Computed values

Crystal	Space group	System	Theory	Remark	Result	measured
Zn₂Pb₂SSe₃	R3m	-	GGA-PBEsol	-	theoretical direct band gap 1.088 eV	-
VZrSe₄	C2/m	-	PBEsol+DMFT	-	maximum dynamically screened moment of a d shell in the paramagnetic state 1.101 Bohr magnetons; largest unscreened (instantaneous) d-shell local moment 2.023 Bohr magnetons; ratio of the quasiparticle effective mass to the band mass 1.892	-
VWTa₂C₄	Cmmm	-	MACE-MPA-0 (machine-learned potential)	-	Hill-averaged shear modulus GH 176.6 GPa; modulus of elasticity (Hill average) 454.1 GPa; ν (Hill average) 0.286; vL (polycrystal) 6.797 km/s; shear sound speed (polycrystalline) 3.722 km/s; Debye temperature (elastic) 564.3 K	-
Rb₂GeSeTe	P2₁/m	-	GGA-PBEsol	-	directional harmonic mean hole mass ⟨1/mh*⟩⁻¹ 0.446 m_e; Hill-averaged shear modulus GH 5.61 GPa; modulus of elasticity (Hill average) 14.84 GPa; ν (Hill average) 0.323; vL (polycrystal) 2.347 km/s	-
HgZn₆S₆Se	R3m	-	r²SCAN	-	lowest ω_opt(Γ) (< 0 if imaginary) 22.88 cm^-1	-
AgYTe₂	P3̄m1	-	r²SCAN	-	directional harmonic mean hole mass ⟨1/mh*⟩⁻¹ 0.258 m_e	-
K3Cu3P2	R-3m	-	GGA-PBEsol	-	C33 59.29 GPa; C44 16.92 GPa; ν (Hill average) 0.302; vL (polycrystal) 3.804 km/s; shear sound speed (polycrystalline) 2.027 km/s; Debye temperature (elastic) 238.9 K	-
Ca2Br3F	Pn-3m	-	HSE06	doubtful: it includes the strain energy of another functional's geometry	enthalpy of mixing ΔH_mix from the Fm3̄m end members CaF₂ and CaBr₂ 230.7 meV/atom	-
Mg₅S₂Te₃	I4̄m2	-	HSE06	-	CBM effective mass 0.22 m_e	-
Ga₂AgTa	P4/mmm	-	GGA-PBEsol	without LO-TO splitting	maximum zone-center phonon frequency (no LO-TO splitting) 211 cm^-1	-
InSiTe3	P-31m	-	r²SCAN+D3(BJ)	-	V/N 31.3 Å³ per atom	-
Al₂LuSi₂	P3̄m1	-	r²SCAN	-	electronic DOS in a window of about ±0.2 eV centered on the Fermi energy 0.281 states/eV per atom	-
Au₃RhMn₄	I4/mmm	-	PBEsol+SOC	not the ground state	electronic DOS in a window of about ±0.2 eV centered on the Fermi energy 0.704 states/eV per atom; max. atomic spin moment ms 3.729 Bohr magnetons; maximum absolute m_orb over all atomic sites 0.043 Bohr magnetons	-
CS₁₄	R3̄m	pressurized to 4.5 GPa	r²SCAN+D3(BJ)	-	theoretical band gap 2.43 eV	-
Zn₂Hg₂Se₃Te	Cm	-2.4% (001) biaxial strain	PET-MAD-S 1.6 (machine-learned potential)	without LO-TO splitting	maximum zone-center phonon frequency (no LO-TO splitting) 220 cm^-1	-
AgCdZr₄	P4/mmm	-	optB86b-vdW	-	electronic DOS in a window of about ±0.2 eV centered on the Fermi energy 0.966 states/eV per atom	-
ThK₂I₆	P3̄1m	-	HSE06+D3(BJ)	-	C33 18.46 GPa; C44 4.12 GPa; ν (Hill average) 0.337	-
CaSiN₂	I4̄2d	-	LDA	-	V/N 11.6 Å³ per atom	CaSiN2 (Pbca): volume = 12.11 Å³/atom (150 K, diffraction)
Au₆PdMg	I4/mmm	-	HSE06	-	E_form -0.28 eV/atom	-
AlBN₂	P4̄m2	-	HSE06	-	theoretical direct band gap 4.512 eV	-
GaZnHfSc	P4mm	-	r²SCAN+rVV10	-	electronic DOS in a window of about ±0.2 eV centered on the Fermi energy 0.332 states/eV per atom; average band velocity magnitude at EF 2.976 10⁵ m/s	-
Cs₃TeO₄H	P4̄3m	-	r²SCAN	-	V/N 27.1 Å³ per atom	-
SrLi2O2	I41/amd	-	HSE06	-	theoretical direct band gap 4.799 eV	-
Zn₂CdCaSe₄	Pmm2	-	TASK	-	theoretical direct band gap 2.814 eV	-